Simulation summary

Ca2SeS2 [C2/m, no. 12]
functional: r2SCAN meta-GGA
remark: doubtful
average ε∞: 6.500
long-wavelength refractive index n∞ averaged over polarisation directions: 2.550

ScVB4 [P6/mmm, no. 191]
functional: DFT (PBEsol)
mean density of states in a window of roughly ±0.2 eV centred on EF: 0.198 states/eV per atom
Voigt–Reuss–Hill shear modulus: 246.0 GPa
modulus of elasticity (Hill average): 552.4 GPa
elastic stiffness c11: 622.4 GPa
elastic stiffness c12: 68.30 GPa
elastic stiffness c13: 99.26 GPa

SiAsS [P-1]
functional: vdW-DF3-opt1
remark: without LO-TO splitting
maximum zone-center phonon frequency (no LO-TO splitting): 522 1/cm

Sc6CuAuIn4 [I4/mmm, no. 139]
functional: PET-OMat-S (machine-learned potential)
average volume per atom: 21.3 Å^3/atom

KRb2Cu3P2 [R-3m]
functional: r2SCAN meta-GGA
average volume per atom: 25.2 Å^3/atom

Ti6PdPt [Pm-3, no. 200]
functional: r2SCAN meta-GGA
E_form: -0.52 eV atom⁻¹

HfPdGe [F-43m, no. 216]
functional: DFT-LDA
elastic stiffness c44: 83.14 GPa
νH: 0.327
polycrystalline longitudinal elastic wave velocity vl: 4.739 km s⁻¹
aggregate shear-wave velocity VS: 2.402 km s⁻¹
elastic Debye temperature θD: 305.1 K

PtSi4C4Sn [P3m1, no. 156], (11-20)-plane biaxial strain: +0.5%
functional: DFT (PBEsol)
remark: without LO-TO splitting
maximum zone-center phonon frequency (no LO-TO splitting): 882 1/cm

rock-salt AlN, (110)-plane biaxial strain: -1%
functional: PET-OMAD-S+D3(BJ) (machine-learned potential)
energy difference ΔE with respect to the unstrained lattice: 3.628 meV/atom
⟨σ∥⟩ (tension positive): -7.213 GPa

tetragonal SrHfO3
functional: DFT (PBEsol)
min. optical phonon freq. at Γ (imag. as negative): -79.72 1/cm
average ε∞: 4.485
long-wavelength refractive index n∞ averaged over polarisation directions: 2.118
double refraction (ne − no): 0.034

NbAgCo3Ni [R3m]
functional: BEEF-vdW
remark: doubtful
ΔH_mix relative to NbAgCo4 (F-43m) and NbAgNi4 (F-43m): 5.004 meV/atom

SiGe5O12 [P1, no. 1]
functional: r2SCAN meta-GGA
ω_max(Γ) of the simulation cell: 1050 1/cm
ΔH_mix relative to SiO2 (C2/c) and GeO2 (C2/c): 5.508 meV/atom

ZrTi2N [Cmmm]
functional: DFT-LDA
calculated VBM–CBM gap: 0.00 eV

CoPd5 [P-62m, no. 189]
functional: SCAN+rVV10
calculated VBM–CBM gap: 0.00 eV

CsBe2BO3F2 [R32, no. 155]
functional: DFT-LDA
remark: doubtful: it includes the strain energy of another functional's geometry
E_form: -3.07 eV atom⁻¹

M'-YTaO4 [P2/c], -1.5% biaxial strain in the (010) plane, other dimensions held
functional: r2SCAN meta-GGA
static εr: 14.7

FeAu2Rh [I-4m2, no. 119], at 4 gigapascals
functional: DFT (PBEsol)
total magnetic moment per atom: 0.97 μB/atom

antiperovskite La3AlN
functional: MACE-MPA-0 (machine-learned potential)
remark: without LO-TO splitting
maximum zone-center phonon frequency (no LO-TO splitting): 206 1/cm

K4SiGeAs4 [I222, no. 23]
functional: r2SCAN meta-GGA
hole effective mass (harmonic mean over directions): 1.000 m₀
ω_max(Γ) of the simulation cell: 379.3 1/cm
ΔH_mix relative to K2SiAs2 (Ibam) and K2GeAs2 (Ibam): 1.183 meV/atom

Sc2Co2MnFeGe4 [C222, no. 21]
functional: rMS-RPBEl
remark: not the ground state
total magnetic moment per atom: 0.78 μB/atom

CaH2CdO2Cl2 [P3m1]
functional: DFT-LDA
bulk modulus: 57 GPa

Ni3Zn3Al [R-3m, no. 166]
functional: PET-OMat-S (machine-learned potential)
bulk modulus: 128 GPa

BaCo2Cu [Cm, no. 8]
functional: HSE06 hybrid DFT
calculated VBM–CBM gap: 0.00 eV

Y2GaC [R-3m, no. 166]
functional: r2SCAN+SOC
E_form: -0.51 eV atom⁻¹

VCu3 [Pm-3m, no. 221], same cell size and shape as VIr3
functional: MACE-MPA-0 (machine-learned potential)
remark: without LO-TO splitting
maximum zone-center phonon frequency (no LO-TO splitting): 163 1/cm

Sr2MgSe3 [Immm]
functional: r2SCAN meta-GGA
average volume per atom: 27.5 Å^3/atom

ZnPdCu2 [P4/mmm, no. 123]
functional: r2SCAN+SOC
remark: doubtful: the cell and its end members may not have kept one structure
ΔH_mix relative to PdCu (Pm-3m) and ZnCu (Pm-3m): -156.8 meV/atom

LiAt [F-43m]
functional: r2SCAN meta-GGA
calculated VBM–CBM gap: 3.79 eV

Mn2FeGa [P4/mmm, no. 123]
functional: DFT (PBEsol)
E_form: -0.05 eV atom⁻¹

SrTa2S5O [Cm], +1% uniaxial strain along [001]
functional: SevenNet-l3i5 (machine-learned potential)
energy difference ΔE with respect to the unstrained lattice: 0.230 meV/atom
tension-positive uniaxial stress: 0.324 GPa

Cu3Au-type Pt3Sn
functional: HSE06 hybrid DFT
average volume per atom: 16.2 Å^3/atom
experiment: volume = 16.00 Å³/atom (diffraction)

NaMoIn2F6 [Fm-3m]
functional: HSE06 hybrid DFT
remark: without LO-TO splitting
maximum zone-center phonon frequency (no LO-TO splitting): 525 1/cm